vdW-DF3-opt2 gives Ga2LaMgNi2 (P-3m1) (+1.6% equibiaxial strain in (0001)) a near-Fermi-level density of states (DOS, window half-width ≈ 0.2 eV) of 0.649 states/eV per atom, a ΔE vs. the undeformed cell of 5.224 meV atom⁻¹ and a ⟨σ_∥⟩ (tension positive) of 2.982 GPa.
r²SCAN predicts that U3ReO12 (Im-3m) (+1.5% biaxial strain in the (110) plane) has a mean atomic volume of 17.1 Å³/atom.
HSE06 predicts that Ag2AlGaTe4 (Pc) has a heat of formation of -0.45 eV atom⁻¹.
PBEsol predicts that AlHPRb (P63mc) has an arithmetic mean of the Voigt and Reuss shear moduli of 26.10 GPa, an isotropic Young's modulus in the Voigt–Reuss–Hill (VRH) scheme of 64.54 GPa, a stiffness matrix element C11 of 88.19 GPa, a stiffness matrix element C12 of 33.95 GPa and a stiffness matrix element C13 of 19.86 GPa.
RPA@r²SCAN gives CuNbRu2 (P4/mmm) a heat of formation of -0.07 eV atom⁻¹.
PBEsol gives Nb4P5 (I4/m) (+0.5% equibiaxial strain in (001)) a mean atomic volume of 16.7 Å³/atom.
vdW-DF2 gives CrRh2Te4 (C2/m) (-3% equibiaxial strain in (100)) a total magnetic moment per atom of 0.43 Bohr magnetons per atom.
When FeGaMnV (alloy, disordered L2_1-type Heusler, Fe/Mn mixed 50:50, Fm-3m) is measured, the saturation moment per atom is 0.23 μB (5 K, isothermal magnetization). LDA gives FeGaMnV (P-43m) (remark: doubtful: the result may owe much to the strain of another method's geometry) a total magnetic moment per atom of 0.24 Bohr magnetons per atom.
SevenNet-l3i5 (machine-learned potential) gives Mn2Mo3 (P4/mmm) a softest optical mode frequency at q = 0 (negative if unstable) of 70.54 cm^-1.
PBEsol predicts that AsIn6N4P (P3m1) (under an applied pressure of 4 GPa) has a mean atomic volume of 18.1 Å³/atom.
PET-OMat-S (machine-learned potential) gives Fe3SnZn2 (P-3m1) a heat of formation of 0.19 eV atom⁻¹.
MACE-MPA-0 (machine-learned potential) predicts that AgCuPd7Sn3 (Imm2) has a heat of formation of -0.40 eV atom⁻¹.